N in P63/mmc; rev-vdW-DF2 (remark: doubtful: a reported test of magnetic order or of stability may not show what is said of it); stiffness matrix element C11: 4.19 GPa; stiffness matrix element C12: 2.12 GPa; stiffness matrix element C13: 1.70 GPa; stiffness matrix element C33: 8.98 GPa; stiffness matrix element C44: -2.23 GPa; vs experiment: C11 2.307 GPa (single crystal, 47.5 K, Brillouin scattering), C12 1.454 GPa (single crystal, 47.5 K, Brillouin scattering), C13 1.274 GPa (single crystal, 47.5 K, Brillouin scattering), C33 2.488 GPa (single crystal, 47.5 K, Brillouin scattering), C44 0.32 GPa (single crystal, 63 K, Brillouin scattering)
Mn2Pd3Ge in P-3m1, at 6 GPa; MACE-MPA-0 (machine-learned potential); stiffness matrix element C11: 257.1 GPa; stiffness matrix element C12: 154.6 GPa; stiffness matrix element C13: 121.4 GPa; stiffness matrix element C33: 274.9 GPa; stiffness matrix element C44: 22.30 GPa
Sc4Ru in I4/m; PET-OMat-S (machine-learned potential); stiffness matrix element C11: 76.06 GPa; stiffness matrix element C12: 55.13 GPa; stiffness matrix element C13: 47.74 GPa; stiffness matrix element C33: 136.2 GPa; stiffness matrix element C44: 31.02 GPa
NiCuCoTi in No. 216; r2SCAN (remark: doubtful: the cell is unstable against strain in DFT); stiffness matrix element C11: 129.3 GPa; stiffness matrix element C12: 227.1 GPa; stiffness matrix element C44: 101.1 GPa
BiPd12Y2P in No. 139; SevenNet-0 (machine-learned potential); stiffness matrix element C11: 109.4 GPa; stiffness matrix element C12: 154.1 GPa; stiffness matrix element C13: 89.75 GPa; stiffness matrix element C33: 144.3 GPa; stiffness matrix element C44: 26.96 GPa
Pt3MoSi2 in No. 123; SevenNet-l3i5 (machine-learned potential); stiffness matrix element C11: 193.1 GPa; stiffness matrix element C12: 261.1 GPa; stiffness matrix element C13: 256.5 GPa; stiffness matrix element C33: 335.6 GPa; stiffness matrix element C44: -406.2 GPa
Bi5Ti3In in No. 191; PET-OMat-S (machine-learned potential); stiffness matrix element C11: 85.50 GPa; stiffness matrix element C12: 41.50 GPa; stiffness matrix element C13: 18.52 GPa; stiffness matrix element C33: 77.53 GPa; stiffness matrix element C44: -3.96 GPa
Na2LiAsSe4 in I-4; PET-OMat-S (machine-learned potential); stiffness matrix element C11: 39.43 GPa; stiffness matrix element C12: 14.63 GPa; stiffness matrix element C13: 17.88 GPa; stiffness matrix element C33: 20.93 GPa; stiffness matrix element C44: 10.39 GPa
Al5CuAgNi in No. 156; MACE-MPA-0 (machine-learned potential); stiffness matrix element C11: 142.7 GPa; stiffness matrix element C12: 93.87 GPa; stiffness matrix element C13: 56.98 GPa; stiffness matrix element C33: 124.3 GPa; stiffness matrix element C44: 20.77 GPa
TaW2C2 in P63/mmc; PET-OMat-S (machine-learned potential); stiffness matrix element C11: 441.1 GPa; stiffness matrix element C12: 152.7 GPa; stiffness matrix element C13: 234.9 GPa; stiffness matrix element C33: 492.4 GPa; stiffness matrix element C44: -481.1 GPa
Mg3Au4Co in No. 139; SevenNet-l3i5 (machine-learned potential); stiffness matrix element C11: 128.3 GPa; stiffness matrix element C12: 53.48 GPa; stiffness matrix element C13: 86.90 GPa; stiffness matrix element C33: 90.73 GPa; stiffness matrix element C44: 37.33 GPa
AlNaS2 in No. 160; PBEsol (remark: doubtful: the cell is unstable against strain in DFT); stiffness matrix element C11: 116.8 GPa; stiffness matrix element C12: 40.28 GPa; stiffness matrix element C13: 20.54 GPa; stiffness matrix element C33: 139.1 GPa; stiffness matrix element C44: -22.16 GPa